Calculated properties

With DFT-HSE06, we obtain for PbNb₂O₆ (lead niobate) [C2/m] a theoretical smallest direct gap of 4.028 eV.

Calculations on Rb2ZrClI3Br2 [Cm] (+3% uniaxial strain along [001], other dimensions held) with HISS yield a theoretical smallest direct gap of 3.432 eV, an energy relative to the unstrained cell of 1.557 meV/atom and a uniaxial stress, positive in tension of 0.393 GPa.

With AM05, we obtain for MgPb2S2Se [Immm] a theoretical smallest direct gap of 1.296 eV.

In the lab, AgNbO3 (Pbcm) shows a band gap of 2.8 eV (polycrystal, UV-vis absorption). With DFT-r2SCAN, we obtain for AgNbO₃ (silver niobium oxide) [P4mm] a theoretical smallest direct gap of 2.061 eV.